Calculated properties

Calculations on ZnMg3Se4 in Pm-3m with PBE+D3 yield a compression modulus of 67 GPa.

Calculations on manganese on the magnesium site (Mn_{Mg}) (next to 2 Se and 2 Te) in Mg3SeTe2 in I-4m2 (6.67% Mn) with DFT-r2SCAN yield a net μ_spin per cell of 5.001 Bohr magnetons and a largest atomic spin magnetic moment of 4.410 Bohr magnetons.

With DFT-PBEsol, we obtain for the (0001) surface of TaGeSi in P3212 (4.4 Å film) a density of states within about 0.2 eV of the Fermi energy of 0.575 states/eV per atom.

With DFT-PBEsol, we obtain for chromium on the vanadium site (Cr_{V}) in VTiO4 in Cmmm (1 in 4) a density of states within about 0.4 eV of the Fermi energy of 0.357 states/eV per atom, a spin polarization near the Fermi level of 83.96 %, a net μ_spin per cell of 4.998 Bohr magnetons and a largest atomic spin magnetic moment of 2.494 Bohr magnetons.

With WC, we obtain for hexagonal diamond silicon a Hill-averaged shear modulus GH of 59.12 GPa, a Hill Young's modulus EH of 145.8 GPa, an elastic modulus C11 of 181.0 GPa, an elastic modulus C12 of 52.77 GPa, an elastic modulus C13 of 36.83 GPa and an elastic modulus C33 of 206.5 GPa. Experiment gives Si (Fd-3m) a shear modulus of 64 GPa (300 K). Experiment gives Si (phase not stated) a Young's modulus of 160 GPa (membrane material).

Calculations on In4Ga2P3As3 in P3m1 with DFT-PBEsol yield a compression modulus of 61 GPa.

With PBE+D3(BJ), we obtain for a freestanding sheet of BiCdO2Cl in P2_1/m (2 layers) an electron affinity of 4.0 eV.

Calculations on AlSc3N4 in R-3m with HSEsol yield a calculated direct gap Eg,dir of 2.607 eV.

With SevenNet-l3i5 (machine-learned potential), we obtain for a HfGa2-type Al2Ti(001) slab (18.1 Å film) a surface energy γ of 1.5 J m⁻².

Calculations on Ge2SbGaTe4Se in P3m1 with rVV10 yield a lattice parameter along the a axis of 4.218 Å and a lattice parameter c of 16.87 Å.

With PET-MAD-S 1.6 (machine-learned potential), we obtain for magnesium germanium nitride (MgGeN2) in P3m1 an elastic modulus C44 of 66.22 GPa, a Poisson's ratio νH in the Hill approximation of 0.246, an aggregate compressional wave velocity VP of 7.566 km s⁻¹, a polycrystalline transverse sound velocity of 4.393 km s⁻¹ and a Debye temperature from elastic wave velocities of 634.6 K.

With DFT-PBEsol, we obtain for a neutral cobalt interstitial (Co_{i}) in Ga5CoY in P4/mmm (28-atom cell) (remark: doubtful) a net μ_spin per cell of 0.594 Bohr magnetons and a largest atomic spin magnetic moment of 0.435 Bohr magnetons.

With DFT-r2SCAN, we obtain for face-centered cubic gold a compression modulus of 155 GPa. Experiment gives it a bulk modulus of 171 GPa (isothermal).

Calculations on the (001) surface of PdNiSi2 in P21/m (5.9 Å film) with DFT-PBE yield an average nearest-neighbour interatomic distance of 2.324 Å, a distance between the top and bottom atomic planes of the slab of 4.744 Å and a shortest interatomic distance of 2.283 Å.

With DFT-r2SCAN, we obtain for tin on the germanium site (Sn_{Ge}) in VTi3Si2Ge2 in Pmmm (1 in 8) a lattice parameter along the a axis of 3.596 Å, a unit cell dimension b of 4.455 Å, a lattice parameter c of 7.514 Å, a doped-site bond distance d_avg, averaged over the 12 nearest neighbours of 2.844 Å and a ΔV/V (per-atom volumes) of 1.560 %.

With PBE+rVV10L, we obtain for a film with its surfaces parallel to the (010) planes of NiFeB2 (about 7 Å thick (on the ordered crystal's own axes)) a net spin moment of 0.3 μB/atom.

Calculations on a ThCr2Si2-type Zn2BaP2(100) slab (5.9 Å film) with DFT-r2SCAN yield an electron affinity of 3.5 eV.

Calculations on a NiPdCo(11-20) slab in P3m1 (3.9 Å film) with DFT-r2SCAN yield a net spin moment of 1.1 μB/atom.

Calculations on HfSnSe4 in C2/m with GLLB-SC yield a calculated direct gap Eg,dir of 1.339 eV.

Calculations on a hcp zinc(10-10) slab (11.4 Å film) with PBE+D3 yield a work function of 4.2 eV. Measurements on Zn (P63/mmc) find a work function of 4.26 eV.

Calculations on a neutral germanium-site vacancy (V_{Ge}) (site 5 of 5) in SnGe7 in Amm2 (32-atom cell) with GFN1-xTB (tight binding) yield a density of states within about 0.4 eV of the Fermi energy of 0.259 states/eV per atom.

With DFT-PBE, we obtain for iodine on the selenium site (I_{Se}) (site 1 of 3) in a sheet of arsenic selenide (As2Se3) (16.7% I) (remark: doubtful) a work function of 4.4 eV.

Calculations on a δ-tungsten mononitride(11-20) slab (10.0 Å film) with DFT-PBE yield an average nearest-neighbour interatomic distance of 2.152 Å, a distance between the top and bottom atomic planes of the slab of 8.459 Å and a shortest interatomic distance of 2.106 Å.

Calculations on a neutral copper-site vacancy (V_{Cu}) in lanthanum cuprate (La2CuO4) in Cmce (28-atom cell) with DFT-PBE (remark: doubtful) yield a density of states within about 0.4 eV of the Fermi energy of 0.170 states/eV per atom.

Calculations on zinc-blende cadmium selenide in F-43m with optB88-vdW yield a Poisson's ratio νH in the Hill approximation of 0.370, an aggregate compressional wave velocity VP of 3.478 km s⁻¹, a polycrystalline transverse sound velocity of 1.578 km s⁻¹ and a Debye temperature from elastic wave velocities of 170.5 K. In experiments on CdSe (P63mc), the Poisson's ratio is 0.37, the longitudinal speed of sound is 3.68 km/s (polycrystal, 295 K, ultrasonic pulse-echo) and the Debye temperature is 181 K. In experiments on CdSe (hexagonal, class 6mm, P63mc), the transverse speed of sound is 1540 m/s (piezoelectrically stiffened shear mode v4D).

With DFT-r2SCAN, we obtain for the (100) surface of Al3In in I4/mmm (10.5 Å film) a work function of 4.4 eV.

Calculations on the (0001) surface of α-quartz SiO2 in P3221 (9.1 Å film) with DFT-PBEsol yield a calculated band-gap energy of 3.7 eV. When bulk SiO2 (quartz, P3121) is measured, the band gap is 9.0 eV (approximate).

Calculations on GaAlSr6N6 in P-6 with PET-OMat-S (machine-learned potential) yield a compression modulus of 59 GPa.

Calculations on Mo2Si3C5 in Imm2 with r²SCAN+rVV10 yield a density of states within about 0.4 eV of the Fermi energy of 0.309 states/eV per atom.

Calculations on the (001) surface of ferrite (iron) (5.7 Å film) with DFT-PBEsol yield a work function of 4.1 eV. As measured, it has a work function of 4.4 eV ((001) face, approximate value).

With MACE-MPA-0 (machine-learned potential), we obtain for ZnSnO3 in Ibam a heat of formation of -1.5 eV atom⁻¹.

Calculations on Sn2Zn3MgO8 in Pm with DFT-PBE yield a V/N of 12 Å^3/atom.